formula; space group; system; method; computed band gap [eV]; experiment
LiGaGe-type lithium zinc antimonide; -; -; PBE; 0.44; -
rhombohedral ordered ScGa0.5Al0.5O3; R3; (0001) biaxial strain, ε = +1.5%; HSEsol; 6.13; -
hexagonal NiHI; P63/mmc; +1.5% uniaxial strain parallel to [0001]; LDA; 0.00; -
rhombohedral ordered K0.5Li0.5TaO3; R3; at a pressure of 6 GPa; PBEsol; 2.97; -
chalcopyrite lithium indium diselenide; -; -; PBE0@PBE; 3.14; LiInSe2 (Pna21): band gap 2.8 eV (295 K, optical absorption)
rhombohedral ordered AlP0.5As0.5; R3m; at a pressure of 2 GPa; HSE06; 2.06; -
PbHfPBr; -; two-dimensional (2D) nanosheet; HSE06; 0.00; -
TiPtSi; F-43m; -2.4% biaxial strain in the (001) plane, other dimensions held; GW (G0W0 from PBEsol); 1.26; -
IF3; Cmc21; -; PBE0; 4.08; -
MgCd3S2Se2; Cm; -; PBE; 1.20; -
rhombohedral Ga2InP3; R3; -; r2SCANh; 1.93; -
monoclinic NbTaO5; Cm; -; PBE; 2.07; -